AlVTe2O8 (P21/c): theory against experiment

Band gap. Calculations give 5.05 eV with PBE0, 2.56 eV with GGA-PBEsol, 3.13 eV with LAK, 3.99 eV with HSE06 hybrid DFT, 4.08 eV with HSEsol, 3.71 eV with r2SCANh, on the r2SCAN+rVV10 structure, 2.41 eV with DFT-LDA, 3.04 eV with r2SCAN meta-GGA, 2.98 eV with r2SCAN+D4, 3.91 eV with GLLB-SC, on the r2SCAN+rVV10 structure, 2.79 eV with GGA-PBE, 3.93 eV with HSE06, on the r2SCAN+rVV10 structure, 2.49 eV with rVV10 and 4.29 eV with HSE06, corrected for spin-orbit coupling. In the lab it is 2.9 eV (UV-vis diffuse reflectance).

Volume. Calculations give 12.52 Å³/atom with HSE06+D3, 12.7 Å³/atom with GGA-PBEsol, 12.88 Å³/atom with rev-vdW-DF2, 14.14 Å³/atom with vdW-DF2, 12.94 Å³/atom with PBE+D3, 14 Å³/atom with GGA-PBE, 13.53 Å³/atom with PBE0, 13.31 Å³/atom with AM05, 14 Å³/atom with PBE+U, 11.99 Å³/atom with DFT-LDA, 13.58 Å³/atom with HSE06 hybrid DFT, 14.25 Å³/atom with BEEF-vdW, 13.05 Å³/atom with r2SCANh and 13.07 Å³/atom with r2SCAN meta-GGA. In the lab it is 13.05 Å³/atom (298 K, diffraction).